1. TaRuPt4 (F-43m): DFT-PBEsol spin polarization ratio near the Fermi energy 4.17 %, VRH shear modulus G 120.9 GPa, modulus of elasticity (Hill average) 316.1 GPa, elastic stiffness constant C11 409.7 GPa, elastic stiffness constant C12 205.1 GPa, elastic stiffness constant C44 135.2 GPa
2. VFeSb (P63/mmc), +3% uniaxial strain along [1-100]: HISS (remark: doubtful) spin polarization ratio near the Fermi energy 13.75 %, largest atomic spin magnetic moment 2.520 μB
3. RuPdNi2 (P4/mmm), on the lattice of MnPdNi2: r2SCAN-L spin polarization ratio near the Fermi energy -47.02 %, largest atomic spin magnetic moment 1.731 μB
4. SrIrFeGe2 (I-4m2): DFT-HSE06 (remark: doubtful: the cells may be in different spin or electronic states, so their differences needn't come from the stated change) spin polarization ratio near the Fermi energy 7.48 %, largest atomic spin magnetic moment 2.823 μB
5. LaCo3Cu2 (P6/mmm): DFT-HSE06 spin polarization ratio near the Fermi energy 1.63 %, largest atomic spin magnetic moment 1.839 μB
6. CaCuF6 (R-3): r2SCAN+D3(BJ)-ATM spin polarization ratio near the Fermi energy 100 %, largest atomic spin magnetic moment 0.658 μB
7. HfIrPtNi (Pmmm): r2SCAN+rVV10 spin polarization ratio near the Fermi energy -54.49 %, largest atomic spin magnetic moment 0.514 μB
8. CoPdCu2N (P4/mmm), -1.5% biaxial strain in the (001) plane: AM05 spin polarization ratio near the Fermi energy -62.79 %, largest atomic spin magnetic moment 1.279 μB, ⟨σ∥⟩ (tension positive) -5.199 GPa
9. TiPdTe4 (P-3m1), on the lattice of PtPdTe4: DFT-PBEsol spin polarization ratio near the Fermi energy 44.48 %, largest atomic spin magnetic moment 0.396 μB, directionally averaged resistivity–mean free path product 26.38 10⁻¹⁶ Ω m², basal-plane ρλ 20.41 10⁻¹⁶ Ω m², out-of-plane (c-axis) ρλ product 63.62 10⁻¹⁶ Ω m²
10. FeIr7 (Fm-3m): AM05 (remark: not the ground state) spin polarization ratio near the Fermi energy 26.00 %, largest atomic spin magnetic moment 2.711 μB
11. Cr2FeIr9 (P-3m1): DFT-r2SCAN spin polarization ratio near the Fermi energy 38.05 %, max. Γ phonon freq. (computed cell) 240.7 cm⁻¹, largest atomic spin magnetic moment 3.285 μB, energy of mixing ΔE_mix (reference states: FeIr3 and CrIr3, both in space group Pm-3m) 4.494 meV atom⁻¹
12. L12 Pt3Ni: vdW-DF-C09 (remark: doubtful) spin polarization ratio near the Fermi energy -43.85 %
13. CaFeF6 (R-3): DFT-PBEsol spin polarization ratio near the Fermi energy 98.93 %, largest atomic spin magnetic moment 3.167 μB
14. triclinic CuWO4 (P-1): DFT-PBEsol (remark: not the ground state) spin polarization ratio near the Fermi energy -23.52 %, largest atomic spin magnetic moment 0.607 μB; vs experimental value: ordered moment 0.67 μB (triclinic cuproscheelite, for Cu)
15. Zr2VCrGe2 (Immm): r2SCAN+rVV10 (remark: doubtful) spin polarization ratio near the Fermi energy 14.08 %, largest atomic spin magnetic moment 2.750 μB
16. Mn2Ga2S5 (P-3m1): rVV10 (remark: not the ground state) spin polarization ratio near the Fermi energy 16.25 %, largest atomic spin magnetic moment 4.187 μB
17. Au2CrO2 (P-3m1), +1% biaxial strain in the (0001) plane: MS-PBEl spin polarization ratio near the Fermi energy 84.59 %, largest atomic spin magnetic moment 2.701 μB
18. Sr4CoAu (P4/mmm): DFT-r2SCAN (remark: doubtful) spin polarization ratio near the Fermi energy -15.37 %, max. Γ phonon freq. (computed cell) 125.2 cm⁻¹
19. VReS3Se (P3m1), on the lattice of WReS3Se: DFT-r2SCAN spin polarization ratio near the Fermi energy -5.32 %, largest atomic spin magnetic moment 0.822 μB
20. Ag3PdNi (P2/m), at 16 GPa: DFT-r2SCAN (remark: doubtful) spin polarization ratio near the Fermi energy -35.30 %, largest atomic spin magnetic moment 0.521 μB